When K2HI (space group P4/mmm) (at 1 GPa) is calculated with PBE, the mh* (harmonic average over directions) is 0.776 m_e.

As measured, unstrained Lu (P63/mmc) has a volume of 29.69 Å³/atom (diffraction). We ran PET-OMAD-S (machine-learned potential) on hexagonal Lu (lutecium) (space group P6₃/mmc, No. 194) (uniaxial [0001] strain of -0.75%) and found that its cell volume per atom is 26.9 A^3/atom.

We ran PBEsol on orthorhombic MoAg (space group Cmmm, No. 65) (under uniaxial strain of +3% in the [100] direction, other dimensions fixed) and found that its average nearest-neighbor distance ⟨dNN⟩ is 2.665 angstrom, its minimum first-shell coordination distance d_min of Ag is 2.665 angstrom and its longest Ag–X distance (X = first-shell neighbor) is 3.453 angstrom.

We ran PBE on tetragonal Ni₅Au₃ (space group I4/mmm, No. 139) (ε_biax = -1% in the (110) plane) and found that its magnetization M is 0.28 Bohr magnetons per atom.

We ran PET-MAD-S 1.6 (machine-learned potential) on hexagonal Al₂SeS (space group P6₃mc, No. 186) (remark: doubtful: it includes the strain energy of another functional's geometry) and found that its energy relative to the P3̄m1 ordering is 0.376 meV atom⁻¹.

We ran GFN1-xTB (tight binding) on Al3PAs2 (space group Imm2) (on the lattice of Ga3PAs2) and found that its B0 is 41 GPa.

We ran SevenNet-l3i5 (machine-learned potential) on cubic Pb₂HfSnO₆ (space group Fm3̄m, No. 225) and found that its formation energy from the elements is -1.97 eV per atom.

When tetragonal Sr₂PbTiO₆ (space group P4mm, No. 99) ([110], [001] shear strain component = +4.5%) is calculated with HSE06, the calculated minimum vertical band gap is 2.518 eV.

When tetragonal WGeNi (space group I4mm, No. 107) is calculated with SevenNet-l3i5 (machine-learned potential), the C11 is 364.6 GPa, the C12 is 191.2 GPa, the C13 is 227.8 GPa, the C33 is 280.1 GPa and the C44 is -62.08 GPa.

When HgZn5Se6 (space group Pm) (+1% biaxial strain in the (001) plane) is calculated with HSE06@PBE, the calculated VBM–CBM gap is 1.58 eV.

We ran PBEsol on monoclinic Pb₇Bi₄Se₁₃ (space group C2/m, No. 12) and found that its effective mass of electrons is 0.14 m_e.

When Sn (I41/amd) is measured, the volume is 27.06 Å³/atom (298 K, diffraction). When β-elemental tin is calculated with PBE+D2, the cell volume per atom is 27.0 A^3/atom.

We ran GFN1-xTB (tight binding) on trigonal SnSi₅ (space group P3m1, No. 156) (at a pressure of 3 GPa) and found that its cell volume per atom is 22.6 A^3/atom.

We ran r2SCAN0 on tetragonal GeSiC₂ (space group P4̄m2, No. 115) and found that its calculated VBM–CBM gap is 3.23 eV.

When rhombohedral In₆GaP₇ (space group R3m, No. 160) is calculated with PBEsol, the mass per unit volume is 4.697 g/cm^3, the average nearest-neighbor distance ⟨dNN⟩ is 2.502 angstrom, the cell parameter a is 4.113 angstrom, the lattice parameter c is 70.61 angstrom and the ⟨dNN⟩ (P site, 4-fold coordination) is 2.520 angstrom.

When rhombohedral Fe₂Ni₅ (space group R3̄m, No. 166) (ε_biax = +0.75% in the (112̄0) plane) is calculated with MACE-MPA-0 (machine-learned potential), the E(ε) − E(0) is 1.453 meV atom⁻¹ and the mean biaxial stress (tension positive) is 2.725 GPa.

We ran LDA on tetragonal GeSi₂ (space group I4̄m2, No. 119) (ε_biax = +1% in the (001) plane) and found that its cell volume per atom is 20.9 A^3/atom.

When Pb2SnTiO6 (space group P4/mmm) is calculated with r2SCAN, the calculated VBM–CBM gap is 2.17 eV.

We ran PBE on hexagonal TaSiC₂ (space group P6₃mc, No. 186) and found that its formation energy from the elements is 0.07 eV per atom.

When orthorhombic Cd₃SeTe₂ (space group Imm2, No. 44) is calculated with PBEsol, the cell parameter a is 4.502 angstrom, the cell length b is 13.50 angstrom, the lattice parameter c is 6.341 angstrom, the mass per unit volume is 5.786 g/cm^3 and the average nearest-neighbor distance ⟨dNN⟩ is 2.698 angstrom.

When trigonal Sc₂InN₃ (space group P3̄m1, No. 164) is calculated with LDA, the B0 is 215 GPa.

When W2P (space group I41/amd) is calculated with PBE, the cell volume per atom is 15.8 A^3/atom.

We ran MACE-MPA-0+D3(BJ) (machine-learned potential) on tetragonal Sr₂CaZr₂O₇ (space group I4mm, No. 107) and found that its lowest zone-center optical phonon frequency (negative if imaginary) is -129.8 cm^-1.

We ran PBEsol on CuCoAl2 (space group P4/mmm) (on the lattice of TiCoAl2) and found that its density of states within about 0.2 eV of the Fermi energy is 0.646 states/eV per atom and its mean Fermi speed is 4.244 10⁵ m/s.

When a sheet of VAsBr is calculated with PBE, the density of states within about 0.2 eV of the Fermi energy is 0.898 states/eV per atom, the electron spin polarization in an energy window around EF is -25.38 % and the largest atomic spin magnetic moment is 0.377 Bohr magnetons.

When B2 YZn (space group Pm3̄m, No. 221) (ε_biax = +2% in the (111) plane) is calculated with r2SCAN, the density of states within about 0.2 eV of the Fermi energy is 0.900 states/eV per atom, the mean Fermi speed is 3.896 10⁵ m/s, the E(ε) − E(0) is 7.866 meV atom⁻¹ and the mean biaxial stress (tension positive) is 2.744 GPa.

As measured, unstrained TiO2 (anatase, I41/amd) has an electron mass of 1 m_e (smallest effective mass, slightly oxygen-deficient). We ran GFN1-xTB (tight binding) on trigonal TiO₂ (titania) (space group P3₂21, No. 154) (ε_biax = +1.6% in the (0001) plane) and found that its effective mass of electrons is 2.00 m_e.

We ran r2SCAN+D3(BJ) on monoclinic Ga₆PAs₅ (space group Cm, No. 8) (cell parameters taken from In₆PAs₅) and found that its calculated VBM–CBM gap is 0.00 eV.

When orthorhombic Pb₂BiTaO₆ (space group Amm2, No. 38) (ε_biax = +1% in the (001) plane) is calculated with PBEsol, the longest Ta–X distance (X = first-shell neighbor) is 1.927 angstrom and the perpendicular strain ε⊥ along the (001) normal is -1.711 %.

In experiments on MgZnO2 (alloy, P63mc), the band gap is 4.5 eV (film). When orthorhombic MgZnO₂ (space group Pmn2₁, No. 31) (ε_biax = +0.5% in the (001) plane) is calculated with revTPSS, the calculated minimum vertical band gap is 1.758 eV.

When a sheet of SnPtSe₄ is calculated with PBE, the calculated VBM–CBM gap is 0.85 eV.

We ran revPBE on InCu2Sb (space group P-6m2) (remark: doubtful: it includes the strain energy of another functional's geometry) and found that its formation energy from the elements is -0.02 eV per atom.